{"formula": "BaTeI", "sg": "C2/m", "xc": "DFT-PBEsol", "calculated maximum gap around the Fermi energy [eV]": 0.719, "calculated gap between the highest occupied and lowest unoccupied levels [eV]": 0.719}
{"formula": "CaSnP₂O₈", "sg": "C2/m", "case": "Si substitutional on P, substitution level 1/6", "xc": "r²SCAN+D3(BJ)-ATM", "calculated maximum gap around the Fermi energy [eV]": 3.783, "calculated gap between the highest occupied and lowest unoccupied levels [eV]": 0.689}
{"formula": "CaFeSbO₅", "sg": "C2/c", "case": "Ni substitutional on Fe, substitution level 1/4", "xc": "DFT-r2SCAN", "calculated maximum gap around the Fermi energy [eV]": 1.237, "calculated gap between the highest occupied and lowest unoccupied levels [eV]": 1.237}
{"formula": "orthorhombic AgCNS", "case": "Pb substitutional on Ag, substitution level 1/8", "xc": "DFT-HSE06", "calculated maximum gap around the Fermi energy [eV]": 2.258, "calculated gap between the highest occupied and lowest unoccupied levels [eV]": 1.147, "total spin magnetic moment of the cell [μB]": 1, "largest local magnetic moment (spin contribution) [μB]": 0.163, "lab value": "AgCNS (C2/c): band gap = 3.4 eV (powder, nanostructure, diffuse reflectance)"}
{"formula": "delafossite CuInO₂", "sg": "R-3m", "case": "Ir substitutional on Cu, substitution level 1/13", "xc": "DFT-r2SCAN", "calculated maximum gap around the Fermi energy [eV]": 0.238, "calculated gap between the highest occupied and lowest unoccupied levels [eV]": 0.238}
{"formula": "3R-AgInO₂", "xc": "DFT-HSE06", "calculated maximum gap around the Fermi energy [eV]": 1.660, "calculated gap between the highest occupied and lowest unoccupied levels [eV]": 1.660, "lab value": "band gap = 2.0 eV"}
{"formula": "AgNO₃", "sg": "R-3c", "case": "neutral N vacancy, calculated in a cell of 30 atoms", "xc": "DFT-HSE06", "calculated maximum gap around the Fermi energy [eV]": 2.798, "calculated gap between the highest occupied and lowest unoccupied levels [eV]": 2.798, "total spin magnetic moment of the cell [μB]": 1, "largest local magnetic moment (spin contribution) [μB]": 0.326}
{"formula": "MoI₃", "sg": "Pmmn", "xc": "DFT-HSE06", "calculated maximum gap around the Fermi energy [eV]": 2.533, "calculated gap between the highest occupied and lowest unoccupied levels [eV]": 2.533, "largest local magnetic moment (spin contribution) [μB]": 2.313}
{"formula": "In₈P₅Sb₃", "sg": "Cm", "case": "neutral antisite Sb on the P sublattice (site 1 of 5), calculated in a cell of 32 atoms", "xc": "PBE0", "calculated maximum gap around the Fermi energy [eV]": 0.645, "calculated gap between the highest occupied and lowest unoccupied levels [eV]": 0.645}
{"formula": "HfZrSSe₃", "sg": "P2/m", "xc": "DD-r²SCANH", "calculated maximum gap around the Fermi energy [eV]": 1.093, "calculated gap between the highest occupied and lowest unoccupied levels [eV]": 1.093}
{"formula": "Li₂TeCl₆", "sg": "P-31m", "case": "neutral Cl vacancy, calculated in a cell of 27 atoms", "xc": "HSE06+D3(BJ)", "remark": "doubtful", "calculated maximum gap around the Fermi energy [eV]": 1.627}
{"formula": "CdZnSSe", "sg": "P-4m2", "case": "Te substitutional on S, substitution level 1/8", "xc": "DD-RSH-CAM", "calculated maximum gap around the Fermi energy [eV]": 2.234, "calculated gap between the highest occupied and lowest unoccupied levels [eV]": 2.234, "lab value": "Cd0.5Zn0.5S0.5Se0.5 (wurtzite, P63mc): band gap = 2.45 eV (film, 300 K, optical transmission)"}
{"formula": "BaThP₂O₈", "sg": "C2/c", "case": "neutral O vacancy (site 1 of 4), calculated in a cell of 48 atoms", "xc": "PBE0-1/3", "calculated maximum gap around the Fermi energy [eV]": 6.927, "calculated gap between the highest occupied and lowest unoccupied levels [eV]": 6.927}
{"formula": "Rb₂PdF₂Cl₂", "sg": "Pmm2", "case": "neutral interstitial Cl, calculated in a cell of 28 atoms", "xc": "DFT-HSE06", "calculated maximum gap around the Fermi energy [eV]": 2.764, "calculated gap between the highest occupied and lowest unoccupied levels [eV]": 0.520, "total spin magnetic moment of the cell [μB]": 1, "largest local magnetic moment (spin contribution) [μB]": 0.623}
{"formula": "ScZrTaO6", "sg": "P42nm", "xc": "CAM-B3LYP", "calculated maximum gap around the Fermi energy [eV]": 8.117, "calculated gap between the highest occupied and lowest unoccupied levels [eV]": 8.117}
{"formula": "Ba3Ga3Si2NbO14", "sg": "P321", "case": "Y substituting for Ba, 1 in 6", "xc": "DFT-PBEsol", "calculated maximum gap around the Fermi energy [eV]": 3.572, "calculated gap between the highest occupied and lowest unoccupied levels [eV]": 0.000}
{"formula": "InGa₃Se₄", "sg": "Pmm2", "case": "neutral Se vacancy (site 1 of 4), calculated in a cell of 32 atoms", "xc": "HSEsol", "calculated maximum gap around the Fermi energy [eV]": 0.998, "calculated gap between the highest occupied and lowest unoccupied levels [eV]": 0.998}
{"formula": "BeZnSeTe", "sg": "Pmm2", "xc": "DFT-HSE06", "calculated maximum gap around the Fermi energy [eV]": 2.293, "calculated gap between the highest occupied and lowest unoccupied levels [eV]": 2.293}
{"formula": "InAl₃N₄", "sg": "P2₁", "case": "C substitutional on N (site 1 of 4), substitution level 1/16", "xc": "HISS", "remark": "doubtful", "calculated maximum gap around the Fermi energy [eV]": 2.383}
{"formula": "rhombohedral Cs₄PbBr₆", "case": "Ga substitutional on Pb, substitution level 1/4", "xc": "DD-RSH-CAM", "remark": "doubtful", "calculated maximum gap around the Fermi energy [eV]": 2.555, "lab value": "undoped Cs4PbBr6 (R-3c): optical gap = 3.6 eV (powder, 295 K, diffuse reflectance)"}
{"formula": "ZrCl₂I₂", "sg": "P2/c", "case": "Br substitutional on Cl, substitution level 1/12", "xc": "r²SCAN+rVV10", "calculated maximum gap around the Fermi energy [eV]": 2.389, "calculated gap between the highest occupied and lowest unoccupied levels [eV]": 2.389}
{"formula": "PbSnS₂", "sg": "R-3m", "case": "Cu substitutional on Sn, x_Cu = 12.5%", "xc": "DFT-HSE06", "calculated maximum gap around the Fermi energy [eV]": 0.463, "calculated gap between the highest occupied and lowest unoccupied levels [eV]": 0.000, "lab value": "undoped PbSnS2 (Pnma): optical gap = 1.05 eV"}
{"formula": "InGaN₂", "sg": "Amm2", "case": "Pb substitutional on In (site 2 of 3), substitution level 1/8", "xc": "DFT-HSE06", "calculated maximum gap around the Fermi energy [eV]": 0.896, "calculated gap between the highest occupied and lowest unoccupied levels [eV]": 0.000, "lab value": "In0.5Ga0.5N (alloy, wurtzite, P63mc): band gap = 1.75 eV (film, 295 K, optical absorption)"}
{"formula": "chalcopyrite CuInSe₂", "sg": "I-42d", "case": "Co substitutional on In, substitution level 1/10", "xc": "DFT-HSE06", "remark": "doubtful: the moment doesn't fit the electron count, so bands are partly filled on this k-mesh", "calculated maximum gap around the Fermi energy [eV]": 0.772, "calculated gap between the highest occupied and lowest unoccupied levels [eV]": 0.000, "total spin magnetic moment of the cell [μB]": 2.25, "largest local magnetic moment (spin contribution) [μB]": 2.497, "lab value": "undoped CuInSe2 (chalcopyrite, I-42d): band gap = 1.0 eV (direct)"}